According to rVV10, SSeZr [P2/m, #10] has a V/N of 24.6 A^3/atom.
According to PET-OMat-S (machine-learned potential), cobalt digermanide [Fm-3m, #225] has a V/N of 15.1 A^3/atom.
At the r2SCAN+D3(BJ) level, AlGaS3 [Cmc2_1, #36] shows a V/N of 19.5 A^3/atom.
According to EAM (force field), MoFe2Al [Fm-3m] (remark: not the ground state) has a V/N of 13.7 A^3/atom.
According to HSE06, KLiNaNiO2 [I-4m2, #119] has a V/N of 14.9 A^3/atom.
At the r2SCAN level, Ag3SiTe4 [Pmn2_1, #31] shows a V/N of 30.4 A^3/atom.
According to rev-vdW-DF2, NNbTa [Cm, #8] has a V/N of 13.4 A^3/atom.
Experiment gives Bi2WO6 (C2/m) a volume of 14.40 Å³/atom (diffraction). According to PBEsol, Bi2WO6 [C2/m] has a V/N of 13.8 A^3/atom.
According to PBEsol, IrLa2NiRu2 [C2/m, #12] has a V/N of 17.7 A^3/atom.
At the PBEsol level, Ni2PdPt2Ru [I-4m2, #119] shows a V/N of 13.2 A^3/atom.
At the PET-OMat-S (machine-learned potential) level, Fe2Ga3InSe8 [C2, #5] shows a V/N of 25.7 A^3/atom.
At the PBEsol level, Cd3Mg2Se2Te3 [I-4m2, #119] shows a V/N of 31.3 A^3/atom.
According to r2SCAN+D3(BJ)-ATM, ordered SnS1.6Se0.4 [C2/m, #12] has a V/N of 23.9 A^3/atom.
According to HSE06, Sc3Se [Cmcm, #63] has a V/N of 21.3 A^3/atom.
At the rev-vdW-DF2 level, Bi2Ge2Se5 [P-3m1, #164] shows a V/N of 26.1 A^3/atom.
At the r2SCAN+D4+SOC level, ClH2HgN [Pmma, #51] shows a V/N of 15.0 A^3/atom.
According to r2SCAN, Ag7Cu3 [P4/mmm, #123] has a V/N of 15.6 A^3/atom.
According to PET-MAD-S 1.6 (machine-learned potential), Rh2Sn3 [P6_3/mmc, #194] has a V/N of 20.4 A^3/atom.
According to r2SCAN, La8Pt2SSe2Te3 [C2/m, #12] has a V/N of 30.6 A^3/atom.
According to LAK, 3C-germanium carbide has a V/N of 12.4 A^3/atom.
According to LDA, C2RuU2 [I4/mmm, #139] has a V/N of 14.0 A^3/atom.
According to PET-OMat-S (machine-learned potential), Al2B2Fe2Pd [Cmmm, #65] has a V/N of 10.6 A^3/atom.
According to r2SCAN, YbScBi4O8I2 [I4/mmm] has a V/N of 18.2 A^3/atom.
According to r2SCAN, HfZrSn [Pnma] has a V/N of 21.9 A^3/atom.